First-principles data

As measured, unstrained LaOBiS2 (tetragonal layered, CeOBiS2 type, P4/nmm) has a band gap of 1.0 eV (powder, diffuse reflectance). Within vdW-DF-cx, LaOBiS2 (space group P4/nmm) (+1.5% [110] uniaxial strain) is found to have a computed minimum direct band gap of 0.863 eV. Zn6SSe5 (space group P3m1) was studied in HSE06@PBE, where its computed minimum direct band gap equals 2.442 eV.